DFT results

We ran DFT-PBE on ordered Hg0.5Mg0.5S (#156) (-1% uniaxial strain along [0001]) and found that its theoretical E_gap is 0.8 eV.
When GaNiPtCu (#216) is calculated with MACE-MPA-0 (machine-learned potential) (remark: without LO-TO splitting), the highest Γ-point phonon frequency is 189 1/cm.
When Ti2LuCsO6 (#38) is calculated with AM05, the hole effective mass (harmonic mean over directions) is 1.596 m₀.
When HfSi (#65) is calculated with WC, the lowest zone-centre optic mode frequency (negative when imaginary) is 84.17 1/cm.
When ZrS2 (#137) is calculated with DFT-PBEsol, the lowest zone-centre optic mode frequency (negative when imaginary) is -47.77 1/cm.
Experimentally, RbI (Fm-3m) has a band gap of 6.1 eV (rocksalt). When rock-salt RbI (Fm-3m) is calculated with GW (G0W0@PBE), the theoretical lowest direct bandgap is 6.031 eV.
When a sheet of TiBr3 (-1.5% biaxial strain in its plane) is calculated with MS2 (remark: doubtful: the run may have ended in a false, metastable or unconverged electronic or spin state), the maximum local spin moment is 0.872 μB.
In experiments on unstrained CoAs2 (P21/c), the band gap is 0.35 eV (thermal gap, approximate). When monoclinic CoAs2 (+3% shear strain between [010] and [001]) is calculated with r2SCAN+rVV10, the theoretical lowest direct bandgap is 0.295 eV.